Within r2SCAN+rVV10, AgPtSe4 (Imma) is found to have a volume per atom of 23.9 Å3/atom.
monoclinic Hg₂KBr₅ (#11) was studied in r2SCAN+rVV10, where its volume per atom equals 32.8 Å3/atom.
Within r2SCAN+rVV10, monoclinic PuPa₂K₃Se₆ (#12) is found to have a volume per atom of 29.2 Å3/atom.
Within DFT (r2SCAN), HfZr2C3 (C2/m) is found to have a volume per atom of 12.9 Å3/atom.
In experiments on VLi3F6 (C2/c), the volume is 10.46 Å³/atom (diffraction). orthorhombic VLi₃F₆ was studied in r2SCAN+U, where its volume per atom equals 10.0 Å3/atom.
Within r2SCAN+U+rVV10, trigonal SnCrTlBr₆ (#149) is found to have a volume per atom of 33.5 Å3/atom.
Within DFT (r2SCAN), ZrNi3P2 (C2/m) is found to have a volume per atom of 12.5 Å3/atom.
trigonal PuLaKCl₆ (#163) was studied in r2SCAN+rVV10, where its volume per atom equals 32.8 Å3/atom.
Measurements on CdV2O4 (Fd-3m) find a volume of 11.74 Å³/atom (diffraction). CdV2O4 (I41/a) was studied in r2SCAN+U, where its volume per atom equals 11.8 Å3/atom.
cubic InAcF₆ (#225) was studied in DFT (r2SCAN), where its volume per atom equals 22.7 Å3/atom.
Within r2SCAN+U+rVV10, triclinic FeTlCl₅ (#2) is found to have a volume per atom of 29.4 Å3/atom.
Within r2SCAN+rVV10, monoclinic C₁₃H₁₆FNO (#4) is found to have a volume per atom of 8.4 Å3/atom.
cubic PdRuCr₄ (#216) was studied in DFT (r2SCAN), where its volume per atom equals 12.3 Å3/atom.
tetragonal Pd₈BaP₄ (#87) was studied in DFT (r2SCAN), where its volume per atom equals 17.3 Å3/atom.
In the lab, (C2H5N4)(NO3) (Cc) shows a volume of 10.00 Å³/atom (293 K, diffraction). (C2H5N4)(NO3) (Cc) was studied in r2SCAN+rVV10, where its volume per atom equals 9.2 Å3/atom.
Within DFT (r2SCAN), tetragonal Co₂MgY₃ (#123) is found to have a volume per atom of 22.5 Å3/atom.
As measured, (C4H6O6)(C4H4N2) (P1) has a volume of 9.63 Å³/atom (293 K, diffraction). Within r2SCAN+rVV10, triclinic (C₄H₆O₆)(C₄H₄N₂) (#1) is found to have a volume per atom of 8.8 Å3/atom.
TlY2CuSe4 (Cmcm) was studied in r2SCAN+rVV10, where its volume per atom equals 25.3 Å3/atom.
Within DFT (r2SCAN), monoclinic Sn₃InCa₃ (#12) is found to have a volume per atom of 29.4 Å3/atom.
monoclinic CoCaTeO₆ (#9) was studied in r2SCAN+U, where its volume per atom equals 12.2 Å3/atom.
rhombohedral Ga₂ZnAg₄Ca (#166) was studied in DFT (r2SCAN), where its volume per atom equals 19.0 Å3/atom.
CoPdB (Fdd2) was studied in DFT (r2SCAN), where its volume per atom equals 10.7 Å3/atom.
Within DFT (r2SCAN), trigonal U₂AcK₃O₉ (#164) is found to have a volume per atom of 17.3 Å3/atom.
Within DFT (r2SCAN), rhombohedral Ag₇Sb₉O₂₅ (#160) is found to have a volume per atom of 13.2 Å3/atom.